Calculated properties

ordered Zr0.5Ti0.5O2 (Cmmm), under +1.5% shear between [100] and [001] | hybrid DFT (HSE06) | theoretical band gap: 3.6 eV [experiment: unstrained Zr0.5Ti0.5O2 (alloy, Pbcn): band gap = 3.65 eV (diffuse reflectance at room temperature)]
KSnAs (P6_3/mmc) | SevenNet-l3i5 (machine-learned potential) | volume: 36 Å³/atom [experiment: KSnAs (P63mc): volume = 31.21 Å³/atom (diffraction)]
La2Ta2O9 (C2/m) | DFT-PBEsol | lattice constant a: 15.48 Å | lattice constant b: 3.877 Å | lattice constant c: 6.689 Å | density: 6.828 g/cm³ | mean distance to the nearest neighbour: 2.004 Å | β of the conventional cell: 108.3 °
BaSrHfZrO6 (Pmmm), +0.75% shear strain between [001] and [010] | DFT-PBEsol (remark: doubtful: the cells may differ in a second way, such as a distortion that only some of them made, so their differences needn't come from the stated change) | hole mass (harmonic mean over directions): 1.203 m_e | energy relative to the unstrained cell: -2.381 meV/atom | shear stress: 0.225 GPa
GaSc2N3 (I4/mmm) | DFT-PBE | volume: 11 Å³/atom
In4Te2SeS (P3m1), -1% biaxial strain in the (0001) plane | PBE+D3(BJ) | lattice constant a: 4.097 Å | lattice constant c: 16.88 Å | density: 5.588 g/cm³ | mean distance to the nearest neighbour: 2.712 Å | shortest distance from Te to its first shell of neighbours: 2.799 Å | longest distance from Te to its first shell of neighbours: 2.804 Å
rock-salt silver(I) chloride | hybrid DFT (HSE06) | theoretical band gap: 2.2 eV [experiment: band gap = 3.2 eV (rock-salt, 300 K, indirect)]
AgIn2 (R3m), at 2 GPa | DFT (LDA) | density of states within about 0.2 eV of the Fermi level: 0.353 states/eV per atom
BaMnO3 (barium manganite) (P6_3mc), (0001) biaxial strain, ε = +0.75% | MACE-MPA-0 (machine-learned potential) | volume: 15 Å³/atom [experiment: unstrained BaMnO3 (P63/mmc): volume = 13.54 Å³/atom (diffraction)]
Fe3Pt3PdNi5 (Pm) | DFT (r2SCAN) | magnetic moment: 1.3 μB/atom
wurtzite indium(III) nitride (P6_3mc), at 1.5 gigapascals | PBE+D3 | theoretical band gap: 0.0 eV [experiment: InN (P63mc) at ambient pressure: band gap = 0.7 eV (300 K, direct)]
BaGe (barium monogermanide) (Cmcm), uniaxial strain ∥ [001]: -1% | DFT-PBE | density of states at the Fermi level: 0.364 states/eV per atom | uniaxial stress, positive in tension: -0.461 GPa